Simulation summary

the hafnium tin oxide HfSnO4 (P21/m) (P21/m order with 40% unlike pairs) was studied in PBE (remark: doubtful: it includes the strain energy of another functional's geometry), where its ΔE_f equals -2.42 eV atom⁻¹.

Within GLLB-SC, the potassium copper arsenide K3Cu3As2 (R-3m) (+1.5% biaxial strain in the (0001) plane) is found to have a calculated VBM–CBM gap of 2.95 eV.

Within PBE, Au2CuSn3 intermetallic (C2/m) (+1.5% biaxial strain in the (001) plane, other dimensions held) is found to have an average nearest-neighbor distance ⟨d_NN⟩ of 2.763 Å, a shortest bond length from Au to its first coordination sphere of 2.672 Å and a longest center-to-vertex distance in the Au coordination polyhedron of 2.984 Å.

Within PBEsol, LiSbS2 (C2/c) (+1% biaxial strain in the (100) plane) is found to have an E_strained − E_unstrained of 0.835 meV atom⁻¹ and an average of the two in-plane principal stresses (tension taken as positive) of 0.758 GPa.

wurtzite CdS was studied in PET-OMat-S (machine-learned potential), where its ΔE_f equals -0.65 eV atom⁻¹. In experiments on it, the formation enthalpy is -35.7 kcal/mol, or -0.774 eV/atom.

the magnesium cadmium cobalt oxide MgCd2CoO4 (P3m1) was studied in SevenNet-0 (machine-learned potential) (remark: not the ground state), where its C44 equals 18.27 GPa, its polycrystalline Poisson's ratio ν (Hill average) equals 0.393, its longitudinal wave velocity of the polycrystalline aggregate equals 4.878 km s⁻¹, its transverse acoustic velocity v_T in polycrystalline form equals 2.047 km s⁻¹ and its θ_D from elastic constants equals 282.3 K.

the strontium chromium oxide Sr2Cr2O5 (Pbam) was studied in PBE+U, where its largest single-site spin moment (m_max) equals 2.900 μ_B.

Within PBE, WHfSi2O8 (Pm) is found to have a ΔE_f of -2.49 eV atom⁻¹.

Within LDA, ordered WS0.25Se1.75 (P3m1) is found to have a calculated min. direct gap of 1.040 eV.

ordered CdS0.75Te0.25 (Amm2) (+3% biaxial strain in the (010) plane) was studied in PBE, where its CBM effective mass equals 0.08 m0.

the zirconium titanium cobalt silicide ZrTiCo2Si4 (Pm) (+1% biaxial strain in the (100) plane) was studied in CHGNet 0.3.0 (machine-learned potential), where its mean atomic volume equals 13.7 Å³ per atom.

FeCo2Ni intermetallic (Cmmm) was studied in MACE-MPA-0 (machine-learned potential) (remark: without LO-TO splitting), where its highest Γ-point phonon frequency equals 248 cm-1.

Within r2SCAN+D4, ordered InSe0.5S0.5 (P-6m2) (+1% biaxial strain in the (0001) plane) is found to have a calculated VBM–CBM gap of 0.77 eV.

Within PBE, stannite Cu2HgSnSe4 is found to have a mean atomic volume of 25.6 Å³ per atom. In experiments on it, the volume is 24.25 Å³/atom (diffraction).

the hafnium rhodium germanide HfRhGe (P-62m) (+2.25% biaxial strain in the (0001) plane) was studied in PET-OMAD-S (machine-learned potential), where its E_strained − E_unstrained equals 10.11 meV atom⁻¹ and its average of the two in-plane principal stresses (tension taken as positive) equals 3.894 GPa.

the platinum cadmium tin antimonide Pt3Cd3SnSb (Pm) was studied in PBE, where its ΔE_f equals -0.28 eV atom⁻¹.

WHf2TiS5Se3 (Pm) was studied in r2SCAN, where its calculated VBM–CBM gap equals 0.00 eV.

BAlNP (R3m) (+1% biaxial strain in the (0001) plane) was studied in SevenNet-l3i5 (machine-learned potential), where its mean atomic volume equals 11.6 Å³ per atom.

Within MACE-MPA-0 (machine-learned potential), W2IrAg (Pmm2) is found to have a mean atomic volume of 15.6 Å³ per atom.

Ba2LaCu2TlO7 (Pmm2) (+1% uniaxial strain along [001]) was studied in MACE-MPA-0 (machine-learned potential), where its E_strained − E_unstrained equals 0.569 meV atom⁻¹ and its uniaxial stress σ (positive in tension) equals 1.186 GPa.

Within HSE06@PBE, Si2CO6 (C2) (+1.2% uniaxial strain along [010]) is found to have a calculated min. direct gap of 8.571 eV.

the gold zinc tin telluride Au2ZnSnTe4 (I-42m) (+3.38% shear strain between [110] and [001]) was studied in PBEsol, where its electronic DOS g(E_F) equals 0.207 states/eV per atom, its E_strained − E_unstrained equals 2.395 meV atom⁻¹ and its τ equals 0.745 GPa.

Within PBEsol, Rb2InScSe4 (I-42m) is found to have a mean atomic volume of 29.3 Å³ per atom.

Within PBE0@PBE, a sheet of WMoTe4 (-2% biaxial strain in its plane) is found to have an ionisation energy of 5.23 eV.

Within revPBE+D3(BJ), Ga2Al3As5 (I-4m2) (-1.6% biaxial strain in the (001) plane) is found to have an orientationally averaged effective hole mass (harmonic average) of 0.197 m0, an E_strained − E_unstrained of 4.235 meV atom⁻¹ and an average of the two in-plane principal stresses (tension taken as positive) of -1.934 GPa.

Pt5Rh3 intermetallic (I4/mmm) (+1% biaxial strain in the (001) plane) was studied in LDA, where its mean density of states in a window of roughly ±0.2 eV centred on E_F equals 1.721 states/eV per atom, its E_strained − E_unstrained equals 3.122 meV atom⁻¹ and its average of the two in-plane principal stresses (tension taken as positive) equals 3.583 GPa.

the molybdenum rhenium telluride MoReTe4 (P-6m2) (at 4 GPa) was studied in LDA (remark: doubtful), where its electronic DOS g(E_F) equals 0.689 states/eV per atom.

Within PBE, RuSbAs (Pmn21) is found to have a mean atomic volume of 19.5 Å³ per atom.

Within PET-MAD-S 1.6 (machine-learned potential), LiCu intermetallic (R-3m) is found to have a mean atomic volume of 12.1 Å³ per atom.

Within PBEsol, Hg3SeTe2 (Imm2) is found to have a mean atomic volume of 32.7 Å³ per atom.

the iron cobalt boride FeCoB2 (Amm2) (-1% uniaxial strain along [100]) was studied in SevenNet-0 (machine-learned potential), where its E_strained − E_unstrained equals 0.417 meV atom⁻¹ and its uniaxial stress σ (positive in tension) equals -1.640 GPa.

the barium zirconium titanium oxide Ba2ZrTiO6 (Pmm2) (started as Pmm2) was studied in HSE06, where its calculated min. direct gap equals 4.247 eV.